Computed values

revTPSS predicts that zincblende beryllium monosulfide (space group F4̄3m) has a lattice constant a of 4.876 Å. Experimentally, BeS (F-43m) has a = 4.85 Å (zincblende, 298 K).

PBE0 predicts that B2 YRh (space group Pm3̄m) has a lattice constant a of 3.410 Å. Measurements on it find a = 3.41 Å (CsCl type, 298 K).

RPBE predicts that α-BaZn₂As₂ has a lattice constant a of 10.280 Å, a lattice constant b of 4.333 Å and a lattice constant c of 11.086 Å. When it is measured, a = 10.01, b = 4.246, c = 10.91 Å (diffraction, on the paper's own axes).

BEEF-vdW predicts that Mg2GeSe4 (space group Pnma) has a lattice constant a of 13.701 Å, a lattice constant b of 7.964 Å and a lattice constant c of 6.427 Å.

HSEsol predicts that A15 Nb3Ge (space group Pm-3n) has a lattice constant a of 5.093 Å. In experiments on Nb3Ge (Pm-3n), a = 5.195 Å (A15, neutron irradiated to 6.5e19 n/cm2, mostly amorphized, X-ray diffraction).

GGA-PBE gives Ti₂Ga (space group P6₃/mmc) a lattice constant a of 4.530 Å and a lattice constant c of 5.470 Å. As measured, it has a = 4.514 Å (B8_2 (Ni2In type)).

vdW-DF2 gives C15 GdIr₂ a lattice constant a of 7.819 Å. In experiments on GdIr2 (Fd-3m), a = 7.55 Å (C15 Cu2Mg type).

HSEsol gives tetragonal iron hemiboride a lattice constant a of 5.083 Å and a lattice constant c of 4.254 Å. Measurements on it find a = 5.109 Å (tetragonal).

r2SCANh predicts that orthorhombic caesium lead bromide (space group Pnma) has a lattice constant a of 8.454 Å, a lattice constant b of 11.804 Å and a lattice constant c of 8.128 Å. In the lab, it shows a = 5.874 Å (perovskite, on the paper's own axes).

r2SCAN+D4 predicts that δ-caesium lead triiodide has a lattice constant a of 10.564 Å, a lattice constant b of 4.820 Å and a lattice constant c of 17.894 Å. In experiments on it, a = 10.45, b = 4.796, c = 17.76 Å (295 K, diffraction, on the paper's own axes).

BEEF-vdW predicts that lawsonite (CaAl₂Si₂O₇(OH)₂·H₂O) (space group Cmcm) has a lattice constant a of 5.915 Å, a lattice constant b of 8.935 Å and a lattice constant c of 13.282 Å. In experiments on CaAl2Si2O7(OH)2·H2O (Cmcm), a = 5.854, b = 8.797, c = 13.139 Å (diffraction, on the paper's own axes).

r2SCAN+rVV10 gives MoOCl2 (space group C2/m) a lattice constant a of 12.844 Å, a lattice constant b of 3.756 Å, a lattice constant c of 6.517 Å and a cell angle β of 105.48 degrees. In the lab, it shows a = 12.721, b = 3.755, c = 6.524 Å (monoclinic NbOCl2-type layered, on the paper's own axes).

DFT-LDA gives wurtzite magnesium telluride a lattice constant a of 4.512 Å and a lattice constant c of 7.332 Å. Measurements on it find a = 4.54, c = 7.395 Å.

HSE gives Tl2CeP2S7 (space group P21/c) a lattice constant a of 9.763 Å, a lattice constant b of 6.780 Å, a lattice constant c of 21.159 Å and a cell angle β of 110.06 degrees.

GGA-PBEsol predicts that D023 hafnium trialuminide has a lattice constant a of 3.970 Å and a lattice constant c of 17.047 Å. Experimentally, it has a = 3.988, c = 17.14 Å (powder X-ray diffraction).

DFT-LDA gives FeSi-type rhenium monosilicide a lattice constant a of 4.733 Å. In experiments on it, a = 4.775 Å (powder).

r2SCAN0 gives B1 lithium chloride a lattice constant a of 5.093 Å. As measured, it has a = 5.144 Å (NaCl structure).

r²SCAN gives Heusler Ru₂TiSn (space group Fm3̄m) a lattice constant a of 6.260 Å.

r²SCAN gives cubic lutetium sesquioxide a lattice constant a of 10.390 Å. Measurements on it find a = 10.391 Å.

HSEsol predicts that strontium dioxide (space group I4/mmm) has a lattice constant a of 3.502 Å and a lattice constant c of 6.558 Å. Experimentally, it has a = 3.54, c = 6.55 Å (C11, CaC2 type).

BEEF-vdW gives La2Zr2O7 (space group Fd-3m) a lattice constant a of 10.896 Å. When it is measured, a = 10.786 Å (pyrochlore, single crystal, X-ray diffraction).

BEEF-vdW gives LaSbS₂Br₂ (space group P2₁/c) a lattice constant a of 8.840 Å, a lattice constant b of 9.421 Å, a lattice constant c of 18.438 Å and a cell angle β of 103.59 degrees.

BEEF-vdW gives AsI3 (space group R-3) a lattice constant a of 7.619 Å and a lattice constant c of 23.095 Å. In the lab, it shows a = 7.208 Å (BiI3 type).

revPBE predicts that RbSc(SeO₃)₂ (space group P6₃mc) has a lattice constant a of 5.714 Å and a lattice constant c of 13.544 Å. Experimentally, it has a = 5.593, c = 12.233 Å (298 K, diffraction).

LAK predicts that jamesonite Pb₄FeSb₆S₁₄ (remark: it relaxed far from the starting structure) has a lattice constant a of 4.415 Å, a lattice constant b of 19.776 Å, a lattice constant c of 15.792 Å and a cell angle β of 93.38 degrees.

SCAN gives rhodium monogermanide (space group Pnma) a lattice constant a of 5.635 Å, a lattice constant b of 3.281 Å and a lattice constant c of 6.408 Å. When it is measured, a = 5.704, b = 3.215, c = 6.504 Å (orthorhombic MnP-type, Pnma setting, single crystal X-ray diffraction, on the paper's own axes).

optB88-vdW gives NaYbP₂S₆ (space group P1̄) a lattice constant a of 6.895 Å, a lattice constant b of 7.109 Å, a lattice constant c of 9.136 Å, a cell angle α of 87.58 degrees, a cell angle β of 87.22 degrees and a cell angle γ of 88.82 degrees.

r2SCAN0 gives Heusler Pd₂MnSn a lattice constant a of 6.401 Å. As measured, it has a = 6.38 Å (L21, 298 K).

optB88-vdW gives NaCl-type lithium bromide a lattice constant a of 5.471 Å. In the lab, it shows a = 5.49 Å (298 K).

HSE06+D3 gives CsSbS₂ (space group P2₁/c) a lattice constant a of 7.339 Å, a lattice constant b of 9.723 Å, a lattice constant c of 7.058 Å and a cell angle β of 102.82 degrees. Experimentally, CsSbS2 (P21/c) has a = 7.715, c = 7.059 Å (structure determination, on the paper's own axes).

r2SCANh gives CdI2-type manganous iodide a lattice constant a of 4.162 Å and a lattice constant c of 7.135 Å. Experimentally, it has a = 4.16 Å.

GGA-PBEsol gives SmBiW₂O₉ (space group Pnma) a lattice constant a of 32.539 Å, a lattice constant b of 5.666 Å and a lattice constant c of 3.956 Å. Measurements on it find a = 32.38, b = 5.664, c = 3.996 Å (293 K, diffraction, on the paper's own axes).